Ti3NbMn4 (#47); r²SCAN; d_max from Mn to its first coordination shell 2.621 Å
Cu2ZnGeTe4 (I-4), at 3 GPa; HSE; calculated band gap E_g 0.6 eV
MgGe2 (#191); LDA; calculated band gap E_g 0.0 eV
MgAlInPbO6 (#146); LDA; calculated band gap E_g 1.5 eV
tantalum arsenide (#109), -2% uniaxial strain along [100]; HISS; mean atomic volume 17 Å³ per atom
Mg8Pt4Pd2ZnCu (#10); PET-MAD-S 1.6 (machine-learned potential); mean atomic volume 16 Å³ per atom
Nb2W3 (#166); PBEsol+DMFT; max. long-lived d moment (PM state) 0.000 Bohr magnetons; largest equal-time local magnetic moment of any d shell 1.705 Bohr magnetons; mass enhancement m*/m 1.037
W2VS4Se2 (#156), spins alternating (10-10) planes; rev-vdW-DF2; D_calc 6.821 g/cm3; mean nearest-neighbor separation 2.436 Å
AlB3N4 (Imm2); GFN1-xTB (tight binding) (remark: doubtful: it relaxed to a cell whose proportions differ from the given one's by over 8%); CBM effective mass 1.22 m0
beta-ferric oxide; GGA-PBEsol (remark: doubtful); E_form -1.2 eV atom⁻¹; vs expt.: Fe2O3 (hematite, R-3c): formation enthalpy = -1.705 eV/atom (298 K)
Nb2Sn3SSe9 (#156), +3% biaxial strain in the (0001) plane; rev-vdW-DF2; calculated band gap E_g 0.0 eV
Zr3Ir2PdAl3 (P-62m); WC; calculated band gap E_g 0.0 eV
UNi4Al (F-43m); rMS-RPBEl; mean atomic volume 13 Å³ per atom
RuPtCoAl3 (P4mm), -3% biaxial strain in the (001) plane; PET-OMat-S (machine-learned potential); mean atomic volume 13 Å³ per atom
Mg2Y3 (P4/mmm), at 6 GPa; optPBE-vdW; mean atomic volume 25 Å³ per atom
ScFeCr2O6 (#146); HSE (remark: not the ground state); calculated band gap E_g 3.1 eV
C10H10F6ClN2P (#12), +3% shear strain between [100] and [010]; r2SCAN+rVV10; elastic strain energy 0.045 meV/atom; σ_shear 0.045 GPa
Föppl-structure lithium peroxide, -1.5% uniaxial strain along [1-100]; HSE; calculated band gap E_g 4.6 eV; vs expt.: unstrained LiO (P63/mmc): optical gap = 3.0 eV (powder, 295 K, UV/Vis diffuse reflectance)
CaLa2SnO6 (R-3); GGA-PBEsol; harmonic average of the effective mass of holes over crystal directions 1.308 m0
dolomite-type Mg0.5Cd0.5CO3, -1.5% uniaxial strain along [11-20]; HSE; calculated direct gap E_g,dir 6.511 eV
ScBN2 (#156); PET-OMat-S (machine-learned potential); lowest ω_opt(Γ) (< 0 if imaginary) -53.19 cm-1
Mg2CuScS4 (#121); optB88-vdW; E_form -1.6 eV atom⁻¹
cesium hexachloroniobate(V) (#216); RS-DDH; calculated direct gap E_g,dir 5.294 eV
Pb4Zn4Se2Te3S3 (Pm); PET-OMAD-S (machine-learned potential) (remark: without LO-TO splitting); top zone-centre optical mode 300 cm-1
Co7Ga (#139); r²SCAN (remark: doubtful); second-order elastic constant C44 145.8 GPa; ν_H 0.303; polycrystalline longitudinal sound velocity 5.893 km/s; transverse wave speed c_T in a polycrystalline solid 3.131 km/s; Debye temperature (elastic) 465.3 K
ordered Hf0.8Ti0.2SeTe (#156), +1.5% uniaxial strain along [1-100], other dimensions held; r2SCAN+rVV10; mean nearest-neighbor separation 2.732 Å; shortest bond length from Se to its first coordination sphere 2.570 Å; d_max from Se to its first coordination shell 2.698 Å
Hf3Co8Cu (#160); PBEsol+DMFT; calculated band gap E_g 0.0 eV
willemite-II silicon nitride; LDA; CBM effective mass 0.60 m0; vs expt.: Si3N4 (amorphous): electron mass = 0.5 m_e (film, approximate value)
Cs2Rb2KCuAs2 (#166); TASK; calculated band gap E_g 2.3 eV
KPbCoH6 (#8); MACE-MPA-0 (machine-learned potential); E_form -0.1 eV atom⁻¹
Mg7NiO8 (#123); GGA-PBEsol (remark: doubtful: two programs disagree under PBEsol); spin polarization P close to the Fermi level -12.58 %
ordered ZnSe0.375Te0.625 (#156); GLLB-SC; calculated band gap E_g 1.1 eV